## Ca2Mg5Si8O22(OH)2 (space group C2/m)
revPBE+D3 results
lattice constant a: 9.840 Å
length of lattice vector b: 18.080 Å
unit-cell edge length c: 5.287 Å
∠(a, c): 104.98 degrees

## Sm2Ti2O5S2 (space group #139)
r2SCAN results
volume: 15.3 Å³ per atom
measured: volume = 15.22 Å³/atom (diffraction)

## cubic KZnF3
r2SCAN0 results
bulk modulus B: 88 GPa
measured: bulk modulus = 77.6 GPa (from measured elastic constants)

## spinel Na2WO4
HSE06, corrected for spin-orbit coupling results
calculated bandgap: 6.70 eV

## Ca2MgSi2O7 (space group #113)
HSE06+D3 results
calculated smallest direct band-gap energy Eg,dir: 6.89 eV

## EuCd2P2 (space group #164)
optB88-vdW results
magnetization M: 1.40 μB per atom
measured: saturation moment per atom = 1.38 μB (trigonal CaAl2Si2-type, 1.8 K, magnetometry)

## Ru2VSi (space group Fm-3m)
r2SCAN+D3 results
heat of formation: -0.67 eV atom⁻¹

## Na2ZnSn2S6 (space group #43)
PBEsol results
lattice constant a: 12.979 Å
length of lattice vector b: 23.408 Å
unit-cell edge length c: 7.263 Å
measured: a = 12.951, b = 23.58, c = 7.285 Å (293 K, diffraction, on the paper's own axes)

## K3YF6 (space group P21/c)
B3LYP results
highest vibrational frequency at Γ including longitudinal-transverse optical splitting: 459 cm^-1

## chalcopyrite CdSiP2
vdW-DF-cx results
calculated bandgap: 1.30 eV
measured: band gap = 2.2 eV

## CsErZnSe3 (space group #63)
PBEsol results
remark: 4f levels left out
calculated bandgap: 2.06 eV
measured: optical gap = 2.56 eV (for the face normal to the 10.9 Å axis, at an unstated temperature, by optical absorption, on a single crystal)

## GdFe3(BO3)4 (space group R32)
HSE06+D3 results
heat of formation: -2.41 eV atom⁻¹

## orthorhombic K3SbS4
LDA results
highest vibrational frequency at Γ including longitudinal-transverse optical splitting: 379 cm^-1

## CdCl2-type CoCl2 (space group #166)
vdW-DF3-opt2 results
calculated smallest direct band-gap energy Eg,dir: 0.14 eV
measured: optical gap = 3.35 eV (single crystal, charge-transfer absorption edge)

## orthorhombic BaBr2 (space group Pnma)
PBEsol results
heat of formation: -2.25 eV atom⁻¹
measured: formation enthalpy = -755 kJ/mol (298 K)

## CeRh3 (space group #221)
revPBE+D3 results
lattice constant a: 3.992 Å
measured: a = 4.023 Å (Cu3Au type)

## Yb2Ti2O7 (space group #227)
rev-vdW-DF2 results
heat of formation: -3.24 eV atom⁻¹

## cubic Hf3N4
SCAN results
bulk modulus B: 237 GPa
measured: bulk modulus = 250 GPa (cubic Th3P4 type, approximate, preliminary, pressure derivative fixed at 4)

## Sc5Si3 (space group P63/mcm)
RPBE results
heat of formation: -0.74 eV atom⁻¹
measured: formation enthalpy = -719.1 kJ/mol (solute-solvent drop calorimetry at 1473 K)

## CrF3 (space group #167)
PBE results
remark: in its own antiferromagnetic order
magnetization M: 0.00 μB per atom

## BaLa2In2S7 (space group #55)
optB86b-vdW results
heat of formation: -1.66 eV atom⁻¹

## Heusler Co2FeGe
r2SCAN0 results
lattice constant a: 5.696 Å
measured: a = 5.738 Å (298 K)

## Tl3VS4 (space group #217)
BLYP results
lattice constant a: 7.940 Å
measured: a = 7.497 Å (cubic)

## rock-salt NaI
MS2 results
zone-center transverse-optic mode frequency ωTO: 112 cm^-1
measured: zone-centre TO phonon = 117 cm⁻¹ (infrared reflectivity oscillator fit)

## CsHoZnTe3 (space group #63)
BEEF-vdW results
lattice constant a: 4.460 Å
length of lattice vector b: 17.403 Å
unit-cell edge length c: 11.773 Å
measured: a = 4.376, b = 16.721, c = 11.582 Å (153 K, X-ray diffraction, on the paper's own axes)

## diaspore (AlO(OH)) (space group #62)
r2SCAN results
volume: 7.3 Å³ per atom
measured: volume = 7.37 Å³/atom (diffraction)

## rutile ZnF2 (space group #136)
B3LYP results
remark: without LO-TO splitting
highest-frequency Γ mode without LO–TO splitting: 503 cm^-1
measured: highest zone-centre phonon = 522 cm⁻¹ (polarized Raman scattering at room temperature)

## Ba3ZnSb2O9 (space group P63/mmc)
LDA results
static dielectric constant: 21.6
measured: static permittivity = 13 (ceramic, at 7.7 GHz)

## body-centered tetragonal In
vdW-DF2 results
longitudinal sound velocity: 1.99 km s⁻¹
transverse sound velocity vt: 0.636 km s⁻¹
θD: 61.9 K
measured: longitudinal speed of sound = 2460 m/s (A6 (tetragonal)), transverse speed of sound = 710 m/s, or 0.71 km/s (A6 (tetragonal)), Debye temperature = 108 K

## HoVO4 (space group #141)
MS2 results
elastic constant C33: 316 GPa
elastic constant C44: 46.2 GPa
elastic constant C66: 19.6 GPa
measured: C33 = 310.5 GPa, C44 = 48.5 GPa, C66 = 16.1 GPa

## hexagonal P4O10 (space group R3c)
LDA results
heat of formation: -2.23 eV atom⁻¹
measured: formation enthalpy = -2984 kJ/mol (hexagonal, 298 K)

## K3SmGa3B12S12I (space group P6322)
r2SCAN-L results
volume: 21.0 Å³ per atom
measured: volume = 21.05 Å³/atom (293 K, diffraction)